Computed values

| Formula | Space group | System | Functional | Remark | Result | experiment |
|---|---|---|---|---|---|---|
| diamond-cubic Ge | Fd-3m | - | DFT-PBEsol | - | G_VRH 46.38 GPa; Young's modulus E in the Hill approximation 113.8 GPa; single-crystal elastic constant C11 111.3 GPa; single-crystal elastic constant C44 60.25 GPa; Poisson's ratio from the Hill-averaged bulk and shear moduli 0.227; empirically predicted hardness HV 7.004 GPa | shear modulus = 56.6 GPa (diamond, isotropic polycrystal average), Young's modulus = 130 GPa, C11 = 129 GPa (cubic, single crystal, 298 K), C44 = 67.7 GPa (diamond structure, 298 K), Poisson's ratio = 0.27 (298 K), Knoop hardness = 800 kgf/mm², or 7.85 GPa (diamond, 298 K) |
| LiZnPS4 | I-4 | at 1 GPa | DFT-r2SCAN | without LO-TO splitting | top zone-centre optical mode 555 cm^-1 | - |
| LuScO3 | Pnma | on the lattice of GdScO3 | HSE03 | - | calculated electronic band gap 5.85 eV | - |
| Si2N2O | Cmc2_1 | at 8 GPa | DFT-PBEsol | - | lowest optical phonon frequency at Γ (imaginary shown as negative) 207.3 cm^-1 | - |
| Ag6ScAl5O12 | P-31m | - | MACE-MPA-0 (machine-learned potential) | - | volume per atom 11.9 Å³ per atom | - |
| Al2InGaO6 | P-3m1 | - | DFT-PBEsol | - | hole conductivity effective mass (directional harmonic mean) 1.374 mₑ | - |
| HgZnGaAs2 | P2/m | - | PET-MAD-S 1.6 (machine-learned potential) | - | ΔHf 0.12 eV/atom | - |
| MnFe2Ni3 | P4/mmm | +0.8% biaxial strain in the (001) plane | MEAM (force field) | - | volume per atom 11.7 Å³ per atom | - |
| Co2FeAl | Cmmm | Cmmm order with 50% unlike pairs | PET-OMat-S (machine-learned potential) | - | volume per atom 11.6 Å³ per atom | - |
| TlAlBi2 | P4/mmm | - | PET-OMAD-S (machine-learned potential) | - | single-crystal elastic constant C44 15.43 GPa; Poisson's ratio from the Hill-averaged bulk and shear moduli 0.386; aggregate compressional wave velocity VP 2.599 km s⁻¹; polycrystalline shear wave velocity 1.121 km s⁻¹; Debye temperature from elastic constants 125.1 K | - |
| Ga2Pt | P4/mmm | - | DFT-PBE | - | ΔHf -0.30 eV/atom | - |
| KBiTi2O6 | Fm-3m | - | DFT-PBE | doubtful | hole conductivity effective mass (directional harmonic mean) 1.525 mₑ | - |
| CdCrF4 | I4/mcm | +4.5% shear strain between [110] and [001] | DFT-PBE | - | largest local spin magnetic moment μ_spin 3.650 μB; energy difference ΔE with respect to the unstrained lattice 2.578 meV per atom; shear stress 1.364 GPa | - |
| hcp Ni | P63/mmc | - | DFT-PBE | - | D(E) averaged from about 0.2 eV below to about 0.2 eV above EF 2.088 states/eV per atom; spin polarisation near the Fermi level -83.39 %; G_VRH 77.87 GPa; Young's modulus E in the Hill approximation 206.2 GPa; largest local spin magnetic moment μ_spin 0.620 μB; energy relative to fcc 28.12 meV per atom | Ni (Fm-3m): shear modulus = 80 GPa, Young's modulus = 214 GPa (293 K); Ni (fcc, Fm-3m): ordered moment = 0.6 μB (for Ni, 0 K, neutron diffraction) |
| CdGeO3 | R-3c | +2% biaxial strain in the (0001) plane | MACE-MPA-0 (machine-learned potential) | - | volume per atom 11.1 Å³ per atom | unstrained CdGeO3 (C2/c): volume = 12.98 Å³/atom (diffraction) |
| FePdNi2 | R3m | -3% uniaxial strain along [0001] | EAM (force field) | - | energy difference ΔE with respect to the unstrained lattice 7.688 meV per atom; uniaxial stress (+ tensile, − compressive) -6.744 GPa | - |
| LuNiFeO4 | R3m | - | PET-OMat-S (machine-learned potential) | - | volume per atom 12.3 Å³ per atom | - |
| Hf3Nb4C3N4 | Cm | -0.5% uniaxial strain along [010] | DFT-r2SCAN | - | longest center-to-vertex distance in the N coordination polyhedron 2.350 Å; average Poisson strain 0.112 % | - |
| WMoSe2Te2 | P3m1 | +1.5% biaxial strain in the (0001) plane | r2SCAN+rVV10 | without LO-TO splitting | top zone-centre optical mode 336 cm^-1 | - |
| Fe3Ni2 | P4/mmm | +0.75% biaxial strain in the (100) plane | DFT-PBE | - | calculated electronic band gap 0.00 eV | - |
| Cr2OSI2 | Pmm2 | - | r2SCAN+rVV10 | doubtful | me* 1.45 mₑ | - |
| TiV | Cmmm | - | DFT-PBE | without LO-TO splitting | top zone-centre optical mode 194 cm^-1 | - |
| ZrAs | Fm-3m | - | DFT (LDA) | - | single-crystal elastic constant C44 39.31 GPa | - |
| VWSe4 | - | sheet, +4% biaxial strain in its plane | DFT (LDA) | - | D(E) averaged from about 0.2 eV below to about 0.2 eV above EF 0.615 states/eV per atom; largest local spin magnetic moment μ_spin 0.000 μB | - |
| Al4P3As | Amm2 | +1.2% uniaxial strain along [010] | DFT (LDA) | - | calculated electronic band gap 1.23 eV | - |
| K2CaC2O6 | R-3m | +1.5% biaxial strain in the (0001) plane | DFT (LDA) | - | me* 1.24 mₑ | - |
| SnPt2S6 | P-31m | - | DFT (LDA) | doubtful: it includes the strain energy of another functional's geometry | ΔHf -0.55 eV/atom | - |
| GaAlO3 | Cm | +1.5% uniaxial strain along [001] | rev-vdW-DF2 | - | hole conductivity effective mass (directional harmonic mean) 3.307 mₑ | - |
| MoSTe | - | 2D sheet, +3% biaxial strain in its plane | DFT (LDA) | - | calculated electronic band gap 0.48 eV | - |
| TiSnNbS6 | P3m1 | +2% uniaxial strain along [11-20] | DFT (LDA) | - | D(E) averaged from about 0.2 eV below to about 0.2 eV above EF 0.317 states/eV per atom | - |
| Ba2SnTiO6 | P4mm | - | PBE+U | - | volume per atom 14.1 Å³ per atom | - |
| CuAu-ordered InGaP2 | P-4m2 | - | GFN1-xTB (tight binding) | - | bulk modulus 72 GPa | - |